{"compound": "AlBN2", "space_group": "Pmm2", "system": "at a pressure of 3 GPa", "method": "r2SCAN+D3(BJ)", "length of lattice vector a [Å]": 2.736, "lattice constant b [Å]": 6.367, "lattice parameter c [Å]": 9.911, "crystallographic density Dx [g/cm^3]": 2.532, "average distance from each atom to its closest neighbor [Å]": 1.538, "shortest B nearest-neighbour distance [Å]": 1.411}
{"compound": "Ti3Cr2N5", "space_group": "C2/m", "system": "+1.6% biaxial strain in the (010) plane", "method": "PBEsol", "length of lattice vector a [Å]": 9.388, "lattice constant b [Å]": 4.141, "lattice parameter c [Å]": 6.638, "crystallographic density Dx [g/cm^3]": 5.745, "average distance from each atom to its closest neighbor [Å]": 2.067, "shortest Ti nearest-neighbour distance [Å]": 2.062}
{"compound": "As7Co12Tm2", "space_group": "P-6", "method": "PBE", "length of lattice vector a [Å]": 9.340, "lattice parameter c [Å]": 3.704}
{"compound": "bismuth oxyselenide", "space_group": "I4/mmm", "method": "PBEsol", "length of lattice vector a [Å]": 3.874, "lattice parameter c [Å]": 12.15, "crystallographic density Dx [g/cm^3]": 9.633, "average distance from each atom to its closest neighbor [Å]": 2.504, "shortest O nearest-neighbour distance [Å]": 2.315, "maximum first-shell O–neighbour separation r_max [Å]": 2.315, "experimental value": "a = 3.88, c = 12.16 Å (tetragonal layered)"}